Simulation summary

formula	space group	case	experiment	method	remark	result
RuIrNi	P3m1	-	-	PET-OMat-S (machine-learned potential)	without LO-TO splitting	top zone-centre optical mode 245 cm^-1
VNbC$_2$	R-3m	-	-	DFT-LDA	-	cell volume per atom 10 Å³ per atom
Pb3HfNb2O9	Cmmm	-	-	DFT-LDA	-	cell volume per atom 13 Å³ per atom
diplatinum silicide	I4/mmm	uniaxial [100] strain of +1.2%	-	DFT (PBEsol)	without LO-TO splitting	top zone-centre optical mode 342 cm^-1
CaTaNb$_2$O$_6$	Amm2	-3% (100) biaxial strain	-	CHGNet 0.3.0 (machine-learned potential)	-	cell volume per atom 12 Å³ per atom
tin ditelluride	Fd-3m	-	-	DFT (PBE)	-	cell volume per atom 34 Å³ per atom
La$_2$LuTaO$_7$	Cmmm	-	-	MACE-MPA-0 (machine-learned potential)	-	cell volume per atom 15 Å³ per atom
rutile germanium dioxide	P4$_2$/mnm	shear strain of +4.5% between the [100] and [001] directions	unstrained GeO2 (rutile, P42/mnm): band gap 4.68 eV (10 K, optical absorption)	HSE06@PBE	-	computed lowest direct bandgap 2.950 eV